DFT results

Crystal  Space group  Case  Theory  Formation energy [eV per atom]  experiment
IO3 (diiodine hexaoxide)  P-1, triclinic  -  r2SCAN+rVV10  -0.15  -
Cs2Hg3Te4  P42/mcm  no spin  r2SCAN+rVV10  -0.59  -
L12 Pd3Ti  -  -  r2SCAN  -0.65  Pd3Ti (P63/mmc): formation enthalpy = -260 kJ/mol, or -0.6737 eV/atom (powder, direct synthesis calorimetry)
Ba(OH)2·H2O  Pm, monoclinic  -  PBEsol  -1.58  Ba(OH)2(H2O) (phase not stated): formation enthalpy = -299 kcal/mol (298 K)
K2Mo3Te6W3  P-6, hexagonal  no spin  r2SCAN+rVV10  -0.38  -
K2FeO4 (potassium ferrate(VI))  P-3m1, trigonal  -  r2SCAN+U  -1.37  K2FeO4 (Pnma): formation enthalpy = -1027 kJ/mol
Br9Cs2In3  R3m, rhombohedral  -  r2SCAN+rVV10  -1.31  -
BaLaFe2ON3  C2/m  -  r2SCAN  -1.12  -